DFT results

1. hexagonal tantalum diboride, +3.6% uniaxial deformation along [11-20]: optB88-vdW volume 9 Å³ per atom [observed: unstrained TaB2 (P6/mmm): volume = 8.93 Å³/atom (diffraction)]
2. WNi8 (I4/mmm), +2.4% uniaxial deformation along [100]: DFT-r2SCAN volume 11 Å³ per atom